Computed values

Q: What does DFT-PBEsol give for In2AlGaAs4 [Pm, No. 6] (superlattice with a 3 + 3 repeat)?
A: The volume is 25.3 Å³/atom.

Q: What does PBE+D3(BJ) give for an ultrathin sheet of CdI2 (double layer, interlayer rotation 180°, I over a subsurface I site)?
A: The binding energy of the two layers is 0.214 J/m².

Task: estimate the PET-MAD-S 1.6 (machine-learned potential) result for Pt.
Answer: volume 15.4 Å³/atom
When Pt (Fm-3m) is measured, the volume is 15.08 Å³/atom (diffraction).

Q: What does HSE06@PBE give for CdZnSeS [Pmm2, No. 25] (superlattice with a 1 + 1 repeat)?
A: The theoretical band gap is 1.77 eV.
Experimentally, Cd0.5Zn0.5S0.5Se0.5 (wurtzite, P63mc) has a band gap of 2.43 eV (film, 300 K, optical transmission).

Q: What does PBE+D3(BJ) give for ZrSnSSe3 [P3m1, No. 156] (superlattice with a 2 + 2 repeat)?
A: The density is 5.455 g/cm³, the mean distance to the nearest neighbour is 2.663 Å, the lattice constant a is 3.754 Å, the lattice constant c is 23.89 Å, the mean distance from Sn to its 6 nearest neighbours is 2.682 Å and the mean distance from Zr to its 6 nearest neighbours is 2.663 Å.

Q: What does MACE-MPA-0+D3(BJ) (machine-learned potential) give for a sheet of Ga2TeSe (two layers, turned 180°, Te over a hollow)?
A: The binding energy of the two layers is 0.347 J/m².

Q: What does WC give for YOCl [P4/nmm, No. 129]?
A: The theoretical band gap is 4.74 eV.

Task: estimate the rev-vdW-DF2 result for an ultrathin sheet of MoS2 (bilayer, 0° twist, S atop S).
Answer: theoretical band gap 1.52 eV

Task: estimate the DFT-PBE result for rutile VO2 [P42/mnm, No. 136].
Answer: density of states within about 0.4 eV of the Fermi level 0.521 states/eV per atom, spin polarisation near the Fermi level 79.46 % and largest spin moment on one atom 0.907 μB

Q: What does PBE+D3(BJ) give for In2B2N2SbAs [R3m, No. 160] (superlattice with a 1 + 1 repeat) (remark: doubtful: it includes the strain energy of another functional's geometry)?
A: The formation energy is 0.02 eV/atom.

Task: estimate the DFT (LDA) result for InGaNAs [Pc, No. 7] (superlattice with a 2 + 2 repeat).
Answer: density of states within about 0.4 eV of the Fermi level 0.161 states/eV per atom

Q: What does PET-OMat-S (machine-learned potential) give for HfZrTi2Si4 [Pm, No. 6] (superlattice with a 1 + 1 repeat)?
A: The shear modulus (Hill average) is 90.99 GPa, the Young's modulus (Hill average) is 225.8 GPa, the highest zone-centre vibration of the computed cell is 414.8 cm⁻¹, the Poisson's ratio (Hill average) is 0.241, the longitudinal speed of sound in a polycrystal is 6.612 km/s and the transverse speed of sound in a polycrystal is 3.865 km/s.

Task: estimate the DFT-PBE result for BaAl4 [I4/mmm, No. 139].
Answer: density of states within about 0.4 eV of the Fermi level 0.284 states/eV per atom

Q: What does DFT-HSE06 give for an ultrathin sheet of InSe (double layer, interlayer rotation 180°, Se–Se eclipsed across the interface)?
A: The ionization potential is 6.19 eV.

Task: estimate the DFT-PBEsol result for PtAu [P-6m2].
Answer: volume 16.0 Å³/atom

Task: estimate the DFT-PBEsol result for In3AlAs2P2 [Cm, No. 8] (superlattice with a 4 + 4 repeat).
Answer: volume 25.4 Å³/atom

Task: estimate the PET-OMat-S (machine-learned potential) result for Ta3CN2 [P-6m2, No. 187].
Answer: volume 11.1 Å³/atom

Q: What does PET-OMat-S (machine-learned potential) give for PbGeSn2S2Se2 [P4/mmm, No. 123] (superlattice with a 3 + 3 repeat)?
A: The volume is 26.1 Å³/atom.

Q: What does DFT-PBEsol give for Cd2ZnN2 [I4/mmm, No. 139]?
A: The theoretical band gap is 0.00 eV.

Q: What does DFT-PBEsol give for fcc Li?
A: The density of states within about 0.4 eV of the Fermi level is 0.482 states/eV per atom.

Task: estimate the DFT-PBE result for Hf4CN [Cmmm] (1 + 1 superlattice).
Answer: mean distance from C to its 6 nearest neighbours 2.265 Å

Q: What does HSE06@PBE give for Y2TaNbO8 [P2, No. 3] (superlattice with a 1 + 1 repeat)?
A: The theoretical band gap is 5.56 eV.

Task: estimate the DFT-PBEsol result for Zn4S2TeSe [P-4m2, No. 115] (superlattice with a 3 + 3 repeat).
Answer: hole mass (harmonic mean over directions) 0.337 m_e

Q: What does r2SCAN+D3(BJ) give for 1T-TiSeS [P3m1, No. 156] (superlattice with a 1 + 1 repeat)?
A: The density is 4.308 g/cm³, the mean distance to the nearest neighbour is 2.457 Å, the lattice constant a is 3.466 Å, the lattice constant c is 5.886 Å, the mean distance from Se to its 3 nearest neighbours is 2.556 Å and the mean distance from S to its 3 nearest neighbours is 2.407 Å.

Task: estimate the r2SCAN+D3(BJ) result for TaNbMo2S8 [Pm] (2 + 2 superlattice).
Answer: density 5.386 g/cm³, mean distance to the nearest neighbour 2.420 Å, lattice constant a 5.657 Å, lattice constant b 3.261 Å, lattice constant c 24.22 Å and β of the conventional cell 94.49 °

Q: What does PET-OMat-S (machine-learned potential) give for TiGaAl2As4 [P-4m2, No. 115]?
A: The volume is 24.0 Å³/atom.

Task: estimate the SevenNet-l3i5 (machine-learned potential) result for ScYInGaN4 [R-3m] (2 + 2 superlattice).
Answer: volume 12.3 Å³/atom

Q: What does HSE06@PBE give for B1 CaTe?
A: The theoretical band gap is 2.34 eV.
When it is measured, the optical gap is 4.1 eV.

Task: estimate the DFT-PBEsol result for NiPt2 [Fm-3m, No. 225].
Answer: theoretical band gap 0.00 eV

Task: estimate the DFT-PBE result for DyLuPt2Bi2 [P-4m2] (1 + 1 superlattice).
Answer: density of states within about 0.4 eV of the Fermi level 0.981 states/eV per atom, spin polarisation near the Fermi level -81.18 % and largest spin moment on one atom 4.625 μB

Q: What does optB88-vdW give for an ultrathin sheet of InS (2L, parallel, top-layer S over bottom-layer In)?
A: The binding energy of the two layers is 0.333 J/m².

Q: What does DFT-PBEsol give for PtPdTe2Se2 [P2/m, No. 10] (superlattice with a 1 + 1 repeat)?
A: The volume is 22.0 Å³/atom.